{"formula": "SrW2P2 (strontium tungsten phosphide)", "sg": "No. 139", "xc": "r2SCAN", "volume [Å³ per atom]": 19.8}
{"formula": "UIr2", "sg": "Fd-3m", "xc": "PBE", "volume [Å³ per atom]": 17.8, "measured": "volume 17.64 Å³/atom (diffraction)"}